Computed values

1. trigonal Ga₅Al₃Se₇S in P3m1, #156: N12 orientationally averaged effective hole mass (harmonic average) 0.503 m_0
2. cubic Rb₃CoH₆ in Fm-3m, #225, +2.4% biaxial (111) strain at constant perpendicular cell length: r²SCAN calculated minimum direct band gap 2.421 eV
3. rock-salt scandium antimonide: r²SCAN average volume per atom 25.4 Å³/atom; vs measured: volume = 25.14 Å³/atom (diffraction)
4. orthorhombic Pd₂Pt₆In in Imm2, #44, +2.25% biaxial (100) strain at constant perpendicular cell length: HSE electronic DOS in a window of about ±0.2 eV centered on the Fermi energy 0.747 states/eV per atom, strain energy 20.86 meV atom⁻¹, average in-plane normal stress (+ tensile, − compressive) 8.994 GPa
5. tetragonal Pb₄GeSe₂Te₃ in I4mm, #107, cell parameters taken from Pb₄SnSe₂Te₃: r²SCAN calculated bandgap energy 1.00 eV
6. rhombohedral Mo₂SnSi in R3m, #160: PET-OMat-S (machine-learned potential) bulk elastic modulus 162 GPa
7. Zn3Sn2Se2Te3 in C2/m: HISS (remark: doubtful: it relaxed to a cell whose proportions differ from the given one's by over 8%) calculated minimum direct band gap 0.931 eV
8. triclinic Ta₁₀Nb₃ in P-1, #2, at 12 gigapascals: GGA-PBEsol electronic DOS in a window of about ±0.4 eV centered on the Fermi energy 1.252 states/eV per atom
9. Hg2Sn2SeTe3 in C2/m: GGA-PBEsol formation energy from the elements -0.21 eV atom⁻¹
10. monoclinic Ba₂Bi₂O₅ in P2₁/c, #14, uniaxially strained by +1.5% along [010]: r²SCAN average volume per atom 18.8 Å³/atom
11. tetragonal Zr₃W₂ in I4/mmm, #139, uniaxially strained by +1.6% along [001]: OFR2 electronic DOS in a window of about ±0.2 eV centered on the Fermi energy 1.481 states/eV per atom, strain energy 1.108 meV atom⁻¹, tension-positive uniaxial stress 1.437 GPa
12. monoclinic ZnNbVO₆ in Cm, #8, uniaxially strained by +1% along [100]: M08-HX calculated minimum direct band gap 7.435 eV
13. cubic Mo₄Cr₃WMn₄Mg₄ in P-43m, #215: SevenNet-l3i5 (machine-learned potential) (remark: without LO-TO splitting) ω_max(Γ) 277 cm^-1
14. orthorhombic Ni₃GeS₄ in Amm2, #38: GGA-PBEsol electronic DOS in a window of about ±0.4 eV centered on the Fermi energy 0.742 states/eV per atom, energy per atom referenced to the I-42m atomic arrangement 26.21 meV atom⁻¹
15. trigonal In₄NP₂Sb in P3m1, #156, P3m1 ordered phase, 30% dissimilar pairs: r²SCAN formation energy from the elements -0.07 eV atom⁻¹
16. Hg2Cd3Se4Te in Imm2, +1% biaxial strain in the (100) plane: GGA-PBEsol strain energy 1.212 meV atom⁻¹, average in-plane normal stress (+ tensile, − compressive) 0.721 GPa
17. stibnite antimony trisulfide in Pnma, #62: r2SCAN+D3(BJ) longest S bond length in the first coordination shell 2.673 Å
18. monoclinic AuAg₄CuSn₄ in Pm, #6, at 2 gigapascals: GGA-PBEsol calculated bandgap energy 0.00 eV
19. Tl2GeClBr3 in Immm: GAM (remark: without LO-TO splitting) ω_max(Γ) 107 cm^-1
20. Fe3CuO in Pm-3m: BEEF-vdW softest optical mode frequency at q = 0 (negative if unstable) 102.8 cm^-1
21. MgPSe3 in R-3: SevenNet-0+D3(BJ) (machine-learned potential) average volume per atom 22.7 Å³/atom; vs measured: volume = 23.91 Å³/atom (diffraction)
22. trigonal SnGeSSe₃ in P3m1, #156: BEEF-vdW average volume per atom 26.6 Å³/atom
23. rhombohedral Hf₃Zr₃PtLi in R3, #146: HSE12s+SOC calculated bandgap energy 0.00 eV
24. Magnéli phase W₁₀O₂₉, +1.2% [001]/[010] shear strain: GGA-PBEsol (remark: doubtful: the cells may differ in a second way, such as a distortion that only some of them made, so their differences needn't come from the stated change) strain energy 0.356 meV atom⁻¹